First-principles data

Crystal; Space group; Theory; Volume [Å³/atom]; experiment
Mg₃HgZn₂O₆; P1; PBEsol; 12.7; -
zinc blende Si₀.₅Ge₀.₅; -; GFN1-xTB (tight binding); 23.1; -
CsSbO₃; Pm3̄m; r2SCAN; 14.1; -
ordered Sc₀.₂₅In₀.₂₅Ga₀.₅BN₂; C2; PET-OMat-S (machine-learned potential); 9.0; -
ordered InTe₀.₅S₀.₅; P3m1; PBE+D3(BJ); 30.6; -
HfZrVN₃; P3m1; PET-OMat-S (machine-learned potential); 11.0; -
FeB-type zirconium monogermanide; -; PBEsol; 18.3; -
thallium; P6₃/mmc; PBEsol; 28.2; volume = 28.57 Å³/atom (297 K, diffraction)